First-principles data

PdPtF6 [R-3], (11-20) surface, 10.5 Å film by GGA-PBE -> ionization potential 7.92 eV
alpha-O4SiTh(110) slab, 12.6 Å film by r2SCAN+D3(BJ)-ATM -> ionization potential 7.29 eV
AlAs, (110)-cut slab, about 10 Å thick by PBE0@PBE -> ionization potential 6.10 eV
BN [Fmm2], sheet, 4 layers by LDA -> ionization potential 5.98 eV
GaAlNP [P3m1], (11-20) surface, 5.2 Å film by GGA-PBEsol -> ionization potential 5.38 eV
BiSb3(11-20) slab [R3m], 6.6 Å film by GGA-PBEsol -> ionization potential 4.55 eV
R-MnO2(001) slab, 6.9 Å film by GGA-PBE (remark: not the ground state) -> ionization potential 6.72 eV
PtS4Sn, ultrathin sheet by SCAN -> ionization potential 6.37 eV
BiCl4Li [C2/m], ultrathin sheet, 1 layer by r2SCAN+D3(BJ) -> ionization potential 7.76 eV
RbTeTl(010) slab [Pnma], 5.1 Å film by GGA-PBEsol -> ionization potential 2.88 eV
ordered In0.5Ga0.5Se [R3m], ultrathin sheet, 2 layers by HSE (remark: doubtful) -> ionization potential 6.14 eV
LaLuO3(11-20) slab [P3m1], 5.6 Å film by GGA-PBEsol -> ionization potential 3.99 eV
4H-CSi(10-10) slab [P6_3mc], 8.1 Å film, hydrogen-capped by GGA-PBE -> ionization potential 5.04 eV
HfSSe [P3m1], ultrathin sheet, 2 layers by PBE+D3(BJ) -> ionization potential 5.70 eV
AgAsO2(001) slab [C2], 12.6 Å film by GGA-PBEsol -> ionization potential 5.18 eV
3R-S2W, ultrathin sheet, 5 layers by vdW-DF-cx (remark: doubtful) -> ionization potential 5.18 eV [measured: S2W (R3m): ionisation energy = 5.74 eV (film, 1 layer)]